ZnTe in Pnma was studied in PBE0, where its computed minimum direct band gap equals 3.043 eV. In the lab, ZnTe (F-43m) shows a band gap of 2.39 eV (2 K).